Measurements on unstrained In0.75Ga0.25As (alloy, F-43m) find a band gap of 0.57 eV (13 K, photoluminescence). According to HSE06, cubic ordered In0.75Ga0.25As (space group P-43m, No. 215) (ε_[111] = +0.8%, uniaxial) has a computed band gap of 0.28 eV.

In experiments on unstrained TaNO (C2/m), the band gap is 2.03 eV (powder, optical). According to PBE0@PBE, TaNO (space group C2/m) (+2.25% shear strain between [001] and [010]) has a computed band gap of 4.16 eV.

According to HSE06@PBE, MoSeTe (space group Pm) has a computed band gap of 1.14 eV.

At the HSE06 level, cubic MnNaH3 (space group Pm-3m, No. 221) ((111) in-plane biaxial strain of +1.5%) (remark: not the ground state) shows a computed band gap of 2.58 eV.

Experiment gives Si0.5Ge0.5 (alloy, amorphous) an optical gap of 1.45 eV (film, hydrogenated a-Si,Ge:H, about 50 at.% Ge, glow discharge, Tauc plot). At the HSE06 level, orthorhombic ordered Si0.5Ge0.5 (space group Imm2, No. 44) (ε_[100] = +1.6%, uniaxial) shows a computed band gap of 0.82 eV.

According to AM05, rhombohedral ordered Hf0.25Zr0.75N (space group R-3m, No. 166) (ε_[0001] = -1.5%, uniaxial) has a computed band gap of 0.00 eV.

According to GW (G₀W₀@PBE), trigonal ordered MoSe0.5Te1.5 (space group P3m1, No. 156) (ε = +2% along [0001], all other strain components zero) has a computed band gap of 1.01 eV.

According to HSE06@PBE, orthorhombic ordered Ge0.5Si0.5O2 (space group Cmmm, No. 65) (ε_biax = +2.4% in the (001) plane, all other strains zero) has a computed band gap of 4.49 eV.

At the LDA (VWN) level, cubic Ta4GeC3 (space group P-43m, No. 215) (ε_[001] = +1.5%, uniaxial) shows a computed band gap of 0.00 eV.

According to PBEsol, tetragonal SrLi4Se2I2 (space group P4/mmm, No. 123) (ε_[110] = +1%, uniaxial) has a computed band gap of 2.02 eV.

According to HSE06@PBE, PbSiC2 (space group P3m1) (-3% biaxial strain in the (0001) plane, other dimensions held) has a computed band gap of 1.26 eV.

At the PBEsol+D3 level, monoclinic ordered Sn0.5Si0.5O2 (space group P21, No. 4) shows a computed band gap of 2.44 eV.

At the HSE06@PBE level, ReAg2Cl6 (space group R-3) (-2.4% biaxial strain in the (0001) plane, other dimensions held) shows a computed band gap of 2.19 eV.

Experimentally, PbHfO3 (perovskite, Pbam) has a band gap of 3.4 eV (optical measurement). According to HSE06, cubic perovskite lead hafnium oxide has a computed band gap of 3.53 eV.

According to LDA, Cu2ZrP2 (space group P-3m1) (+0.8% biaxial strain in the (0001) plane) has a computed band gap of 0.00 eV.

At the revPBE level, spinel magnesium gallium oxide (space group Fd-3m, No. 227) ((001) in-plane biaxial strain of +4.5%) shows a computed band gap of 2.57 eV.

At the HSE06 level, a sheet of BiSbTe2Se shows a computed band gap of 1.17 eV.

At the optB88-vdW level, monoclinic Cd8SSe3Te4 (space group C2/m, No. 12) shows a computed band gap of 0.00 eV.

At the HSE06 level, monoclinic Mo2Ta2S5Se3 (space group Pm, No. 6) shows a computed band gap of 0.00 eV.

According to r2SCAN+D3(BJ), hexagonal W2NbTaSe8 (space group P-6m2, No. 187) (ε_[11-20] = -1.5%, uniaxial) has a computed band gap of 0.00 eV.

According to LDA, rhombohedral B2NP (space group R3m, No. 160) ((0001) in-plane biaxial strain of +3%) has a computed band gap of 0.49 eV.

In the lab, LaAlO3 (R-3c) shows a band gap of 5.6 eV (single crystal, optical measurement). At the PBE0 level, cubic LaAlO3 (space group Pm-3m) shows a computed band gap of 5.64 eV.

In experiments on InSe (R3m), the band gap is 1.22 eV (modulated reflectance at room temperature). According to HSE06+D3(BJ)-ATM, γ-indium(II) selenide has a computed band gap of 1.01 eV.

At the GW (G₀W₀@PBE) level, Ca3P2 (space group P-3m1) shows a computed band gap of 1.89 eV.